1. IrNb3 (space group Pm-3n, cubic): SCAN density of states within about 0.4 eV of the Fermi level 0.670 states/eV per atom
2. MgSeO4 (space group Pnma), H substituting for O (site 3 of 3), 1 in 32: HSE06 computed widest gap near the Fermi level 2.475 eV, computed gap between filled and empty levels 2.475 eV, net spin moment of the cell 1 μB, largest spin moment on one atom 0.322 μB
3. CO5Ti4(100) surface (space group C2/m, monoclinic), 12.2 Å film: r2SCAN density of states within about 0.2 eV of the Fermi level 0.329 states/eV per atom
4. In7Al (space group Fm-3m), neutral In vacancy (next to 12 In), 32-atom cell: PBEsol (remark: doubtful) density of states within about 0.4 eV of the Fermi level 0.552 states/eV per atom
5. TiMo3 (space group Immm), (010) surface, 6.6 Å film: r2SCAN work function 4.73 eV
6. Si4Sn3Ge (space group P-43m), neutral H interstitial, 32-atom cell, from the pure elements: r2SCAN formation energy 1.43 eV
7. CaIrNiP2 (space group I-4m2): optB88-vdW formation energy -0.81 eV per atom
8. AlGa6InSb8 (space group P1, triclinic): PBEsol0 computed widest gap near the Fermi level 1.196 eV, computed gap between filled and empty levels 1.196 eV
9. Mg3Pd4Sb (space group R-3m, rhombohedral), Bi_Sb, 1 in 4: BEEF-vdW density of states within about 0.4 eV of the Fermi level 0.313 states/eV per atom
10. Ga2Al2AsSb3 (space group Pm), neutral Ga vacancy (site 2 of 4), 32-atom cell, from the pure elements: PBEsol (remark: doubtful) formation energy 2.04 eV
11. 9R Li (space group R-3m, rhombohedral): PBEsol volume 20.1 Å³ per atom; vs lab value: volume 21.06 Å³/atom (20 K, diffraction)
12. FePdRhZn(110) surface (space group F-43m, cubic), 8.4 Å film: MACE-MPA-0 (machine-learned potential) surface energy 1.50 J/m²
13. CaOSZn(11-20) surface (space group P6_3mc, hexagonal), 3.7 Å film: HSE06 electron affinity 2.03 eV
14. Ga3GeSc4 (space group Pmm2, orthorhombic), neutral Vac_Sc (next to 6 Ga and 1 Ge), 32-atom cell: HISS density of states within about 0.4 eV of the Fermi level 0.504 states/eV per atom
15. WPt5 (space group Cmmm), (010) surface, 11.7 Å film: optB88-vdW density of states within about 0.2 eV of the Fermi level 1.082 states/eV per atom
16. CuAlSTe (space group Cc): HSE06 computed widest gap near the Fermi level 2.487 eV, computed gap between filled and empty levels 2.487 eV